DFT results

Cd(OH)Cl in R3m, (11-20) surface, against: Si / band alignment (HSE06, as a correction to r2SCAN+rVV10) / electron barrier height Φe from Si at the most stable surface calculated with HSE06 0.44 eV / VBO relative to Si (HSE06, lowest-energy facet, positive for a VBM below that of Si) 2.45 eV / HSE06 limiting injection barrier from Si 0.44 eV
CoP in P2_1/c / r2SCAN / compression modulus 195 GPa
Al7Ga2As9 in P6_3cm / HSEsol / magnetic moment per atom 0.0 μ_B/atom
CdBeCa3As2S2 in R-3m / r2SCAN+rVV10 / crystallographic density Dx 3.86 g/cm3 / E_hull (compound itself excluded from the hull) 50 meV atom⁻¹ / cohesive energy (E_coh) 4.16 eV atom⁻¹
Sc4SiN3 in P6_3/mmc / r2SCAN / volume 13 A^3/atom
CuBaO2 in Cmcm, (010) face / r2SCAN+U+rVV10 / γ_surf 0.7 J/m^2
Sb2SeS2 in R-3m / r2SCAN+rVV10 / calculated direct band gap 0.65 eV; vs experiment: Sb2SeS2 (alloy, Pnma): band gap = 1.42 eV (film, optical transmission)
CuP2 in P2_1/c / GLLB-SC / calculated ΔEg (smallest vertical gap minus band gap, GLLB-SC) 0.03 eV
Ba2Na2KH5Br2 in I4/mmm / r2SCAN / shear modulus 15 GPa / Young's modulus E 38 GPa
MgPr6Cs2Br20 in Fm-3m / HSE06 (remark: 4f levels left out) / calculated direct band gap 1.57 eV / calculated band gap in the presence of spin-orbit coupling 1.35 eV
AlPt6Co3Nb20 in P2/m / r2SCAN / formation enthalpy -0.4 eV atom⁻¹
In5Ni3Cs in P6/mmm / r2SCAN+rVV10 / volume 25 A^3/atom